Calculated properties

When Ni20B6Sn3 [Fm-3m] is calculated with r2SCAN, the theoretical band gap E_g is 0.00 eV.

When CuAsSe2 [R3m] (with the lattice vectors of CuPSe2) is calculated with PBE (remark: doubtful: the gap is so narrow that the bands may be crossed or inverted), the theoretical band gap E_g is 0.11 eV.

We ran HSE06 on rhombohedral TiBaO3 (+3% (0001) biaxial strain, out-of-plane dimension fixed) and found that its theoretical band gap E_g is 4.24 eV. In the lab, TiBaO3 (P4mm) shows a band gap of 3.1 eV (undoped, approximate).

When Hf6BSnSi [P-6] is calculated with r2SCAN, the theoretical band gap E_g is 0.00 eV.

When MoReO6 [P4/mmm] ((001) plane strained biaxially by +2.4%) is calculated with MS2, the theoretical band gap E_g is 0.00 eV.

We ran HSE06@PBE on PbZr2Sr3O9 [P4/mmm] and found that its theoretical band gap E_g is 2.38 eV.

When TaKS3 [R3m] is calculated with PBE0, the theoretical band gap E_g is 1.90 eV.

When WS3 [P4/nmm] (under 3 GPa pressure) is calculated with PBE+D3(BJ), the theoretical band gap E_g is 0.00 eV.

When Cs3BrI2 [I4/mmm] (-0.75% biaxial strain in the (001) plane) is calculated with B3LYP, the theoretical band gap E_g is 5.37 eV.

We ran LDA on HfCrAgS4 [P2/m] and found that its theoretical band gap E_g is 0.00 eV.

When Sn5GeSi4 [R3m] is calculated with PBE, the theoretical band gap E_g is 0.00 eV.

We ran HSE06@PBE on an atomically thin sheet of ZrHfO4 and found that its theoretical band gap E_g is 6.52 eV.

We ran HSE06 on InCrBr3 [P21/c] and found that its theoretical band gap E_g is 2.38 eV.

When AlB3N4 [C2/m] (under 2 GPa pressure) is calculated with r²SCAN+D3(BJ), the theoretical band gap E_g is 2.59 eV.

When TaFeBa2O6 [P4/mmm] (-4.5% [110] uniaxial strain, lateral dimensions fixed) is calculated with PBEsol (remark: not the ground state), the theoretical band gap E_g is 0.00 eV.

When Ti2PbBa3O9 [P4mm] (under 15 GPa pressure) is calculated with r2SCAN, the theoretical band gap E_g is 1.26 eV.

When Nb2LiNaO6 [R3] is calculated with HSE06@PBE, the theoretical band gap E_g is 5.13 eV.

When SnCdO2 [P21/m] is calculated with vdW-DF-cx, the theoretical band gap E_g is 0.58 eV.

We ran GFN1-xTB (tight binding) on Ag5Cl3I2 [Immm] (+3% biaxial strain in the (001) plane, other dimensions held) and found that its theoretical band gap E_g is 1.61 eV.

We ran PBEsol+D3 on an atomically thin sheet of Sb2OS2 and found that its theoretical band gap E_g is 1.74 eV.

We ran PBE+D3(BJ) on WSSe [P-6m2] (P-6m2 configuration, 30% heteroatomic pairs) and found that its theoretical band gap E_g is 0.85 eV. When WSSe (P3m1) is measured, the optical gap is 1.89 eV (film, 1 layer, 4 K, reflectance contrast and photoluminescence).

When SnZrPb2O6 [Pmm2] (uniaxially strained by +1.5% along [100]) is calculated with HSE06@PBE (remark: doubtful: the k-points may have missed a band edge, or a crossing of bands), the theoretical band gap E_g is 3.88 eV.

When rock salt MgSe is calculated with r2SCAN, the theoretical band gap E_g is 2.45 eV. Measurements on MgSe (zinc blende, F-43m) find a band gap of 4.05 eV (300 K).

We ran GW (G0W0@PBEsol) on Hg2Zn2S3Se [P3m1] and found that its theoretical band gap E_g is 0.74 eV.

When NbYO4 [P21/c] ((100) plane strained biaxially by -0.5%) is calculated with HSE06@PBE, the theoretical band gap E_g is 4.14 eV. As measured, unstrained NbYO4 (C2/c) has a band gap of 4.1 eV.

We ran PBEsol on GaSc4N5 [I4/mmm] (remark: doubtful: the gap is so narrow that the bands may be crossed or inverted) and found that its theoretical band gap E_g is 0.03 eV.

We ran HSE06@PBE on Nb2O5 [Pbam] and found that its theoretical band gap E_g is 4.38 eV. Experiment gives Nb2O5 (amorphous) a band gap of 3.4 eV.

When ZnSiN2 [P3m1] is calculated with GW (G0W0@PBE), the theoretical band gap E_g is 1.78 eV.

We ran HSE06@PBE on ZrLi8O6 [R-3] and found that its theoretical band gap E_g is 6.97 eV.

We ran GW (G0W0@PBE) on rock-salt CsCl [Fm-3m] (at 2 GPa) and found that its theoretical band gap E_g is 7.61 eV. In experiments on CsCl (CsCl type, Pm-3m) at ambient pressure, the band gap is 8.3 eV (mostly low-temperature values).

When PdPtSi2 [Pmc21] ((001) plane strained biaxially by -1%) is calculated with RPBE, the theoretical band gap E_g is 0.00 eV.

We ran HSE06@PBE on LuLaO3 [P3m1] (+1.5% (0001) biaxial strain, out-of-plane dimension fixed) and found that its theoretical band gap E_g is 6.00 eV. In experiments on unstrained LuLaO3 (perovskite, Pnma), the optical gap is 5.6 eV.